Simulation summary

DFT-HSE06 predicts that tungsten dioxydibromide (WO₂Br₂) in Fmm2 has a computed Eg^dir of 2.49 eV.
DFT-HSE06 predicts that SiHBr in Pmmn has a computed Eg^dir of 3.34 eV.
DFT-HSE06 predicts that Ba₅Hf₃Sb₂O₁₅ in C2/m has a computed Eg^dir of 3.54 eV.
DFT-HSE06 gives ordered K₀.₅Na₀.₅PO₃ in P1 a computed Eg^dir of 7.05 eV.
DFT-HSE06 gives BeSeO4 in I-4 a computed Eg^dir of 6.91 eV.
Measurements on GeS (Pnma) find a smallest direct gap of 1.59 eV (single crystal, 295 K, photoreflectance). DFT-HSE06 gives GeS in Cmc21 a computed Eg^dir of 1.11 eV.
When KF (rocksalt, Fm-3m) is measured, the band gap is 10.7 eV. DFT-HSE06 predicts that potassium fluoride (KF) in Pm-3m has a computed Eg^dir of 8.95 eV.
DFT-HSE06 predicts that half-Heusler NbRuSb in F-43m has a computed Eg^dir of 2.33 eV.
DFT-HSE06 predicts that Sr₂CdAs₂ in Cmc2₁ has a computed Eg^dir of 1.19 eV and a calculated density of 5.00 g/cc.
DFT-HSE06 predicts that K₂Pt in Fm-3m has a computed Eg^dir of 2.37 eV.
DFT-HSE06 gives BeGa₂Te₄ in I-4 a computed Eg^dir of 1.89 eV.
DFT-HSE06 gives HgCdI4 in P-4m2 a computed Eg^dir of 2.44 eV and a computed band gap including spin-orbit coupling of 2.10 eV.
DFT-HSE06 predicts that LiSr₂ReO₆ in R-3 has a computed Eg^dir of 3.30 eV.
DFT-HSE06 gives Cs₂PbAs₂ in Ibam a computed Eg^dir of 1.50 eV.
DFT-HSE06 gives sodium orthovanadate (Na₃VO₄) in P-43m a computed Eg^dir of 5.77 eV.
Experiment gives Ca2CdAs2 (Cmc21) a band gap of 1.0 eV (UV/vis absorption). DFT-HSE06 predicts that Ca₂CdAs₂ in Cmc2₁ has a computed Eg^dir of 1.63 eV.